Calculated properties

PET-MAD-S 1.6+D3(BJ) (machine-learned potential) run on 3R-molybdenum(IV) sulfide finished: volume per atom = 17.8 A^3/atom; vs experimental value: volume = 17.68 Å³/atom (diffraction)